Formula & Space group & Case & measured & Theory & Remark & Cell volume per atom [A^3/atom] \\
\hline
tetragonal PdCo$_{2}$Ti & P4mm & - & - & EAM (force field) & - & 13.7 \\
monoclinic Nb$_{2}$TaAsO$_{10}$ & Pm & under uniaxial strain of -3% in the [010] direction & - & PET-OMAD-S (machine-learned potential) & - & 13.2 \\
trigonal ordered InSe$_{0.5}$S$_{0.5}$ & P-3m1 & - & - & r2SCAN+D3(BJ) & - & 27.9 \\
monoclinic ZrSi$_{2}$O$_{6}$ & C2 & - & - & r2SCAN+D3(BJ) & - & 14.8 \\
monoclinic nickel trialuminide (NiAl$_{3}$) & C2/m & - & - & EAM (force field) & - & 15.4 \\
orthorhombic Mn$_{4}$Cu$_{4}$PAs$_{3}$ & Amm2 & - & - & PBEsol & not the ground state & 13.0 \\
monoclinic ordered NiSi$_{0.25}$Ge$_{0.75}$ & Pm & -1% isotropic strain within the (001) plane & - & PET-OMAD-S (machine-learned potential) & - & 12.7 \\
MgHf2O5 & Cmcm & at 7.5 GPa & - & MACE-MPA-0 (machine-learned potential) & - & 12.9 \\
hexagonal CuTi & P-6m2 & - & CuTi (P4/mmm): volume = 14.08 Å³/atom (diffraction) & PBEsol & - & 13.8 \\
cubic perovskite NbBaO$_{3}$ & - & - & volume = 13.18 Å³/atom (diffraction) & MACE-MPA-0 (machine-learned potential) & - & 14.3 \\
SiSn & F-43m & - & - & LAK & - & 28.4 \\
tetragonal Al$_{5}$Ag$_{3}$ & P4/mmm & - & - & r2SCAN & - & 16.5 \\
orthorhombic HgCd$_{3}$S$_{2}$Se$_{2}$ & Pmm2 & -0.75% isotropic strain within the (100) plane & - & PBE+D3(BJ) & - & 26.9 \\
tetragonal MnSr$_{2}$S$_{4}$ & I4/mmm & +2.4% isotropic strain within the (001) plane & - & PET-OMat-S (machine-learned potential) & - & 23.6 \\
MgCdZn2S4 & P3m1 & -1% uniaxial strain along [0001] & - & PBEsol & doubtful: the cell isn't fully relaxed & 21.6 \\
beta-bismuth monoiodide & - & +3.6% isotropic strain within the (100) plane & unstrained BiI (C2/m): volume = 39.78 Å³/atom (diffraction) & PET-MAD-S 1.6+D3(BJ) (machine-learned potential) & - & 42.3 \\